First-principles data

Li2O (dilithium oxide) in No. 225 was studied in PBE, where its m_e* equals 0.62 m₀.
beta-CuPd (uniaxial [110] strain of +2%) was studied in MACE-MPA-0 (machine-learned potential), where its strain energy E_s equals 1.847 meV atom⁻¹ and its uniaxial stress (tension positive) equals 2.269 GPa.
Within PBEsol, AlGa2PAs2 in No. 119 is found to have a m_e* of 0.08 m₀.
Within rev-vdW-DF2, Si2GeSn in Pmm2 (+2.25% biaxial strain in the (001) plane, other dimensions held) is found to have a lowest Γ-point phonon frequency excluding acoustic modes (imaginary reported as negative) of 80.09 1/cm.
ZnHgSe2 in P3m1 was studied in HSE06+D3(BJ), where its calculated minimum direct energy gap equals 0.778 eV.
LuNiC2 (lutetium nickel carbide) in No. 38 was studied in PBEsol, where its mean atomic volume equals 11.2 Å^3/atom.
Within LDA, intermetallic LaCu2 in No. 191 is found to have a ρλ perpendicular to the c-axis of 9.195 10⁻¹⁶ Ω m² and a ρ × λ parallel to the c axis of 15.26 10⁻¹⁶ Ω m².
NaCl-type yttrium monoantimonide (lattice fixed to that of LaSb) was studied in RPBE (remark: without LO-TO splitting), where its ω_max(Γ) equals 99 1/cm.
ZrTaSi2 in P4/mmm was studied in PBEsol (remark: without LO-TO splitting), where its ω_max(Γ) equals 412 1/cm.
B2NP in P-4m2 was studied in LDA, where its calculated energy gap equals 0.35 eV.
HfTaNb2C4 (hafnium tantalum niobium carbide) in No. 123 was studied in PBEsol (remark: without LO-TO splitting), where its ω_max(Γ) equals 653 1/cm.
GaIn2P3 (gallium indium phosphide) in No. 156 was studied in PBEsol, where its bulk elastic modulus equals 71 GPa.
zinc-blende BeSe in F-43m was studied in GW (G₀W₀@PBE), where its calculated minimum direct energy gap equals 5.812 eV. Experiment gives it a smallest direct gap of 5.5 eV (zincblende, direct gap at zone centre).
Within GW (G₀W₀@PBE), zinc-blende aluminium arsenide (+1.6% [001] uniaxial strain, lateral dimensions fixed) is found to have a calculated energy gap of 1.98 eV. As measured, unstrained AlAs (F-43m) has a band gap of 2.16 eV.
B2NAs in No. 115 (uniaxial [110] strain of +3%) was studied in PET-OMat-S (machine-learned potential), where its mean atomic volume equals 9.9 Å^3/atom.
Na3AgBr4 (sodium silver bromide) in No. 221 was studied in PBEsol (remark: doubtful), where its reciprocal of the direction-averaged inverse hole effective mass equals 0.554 m₀.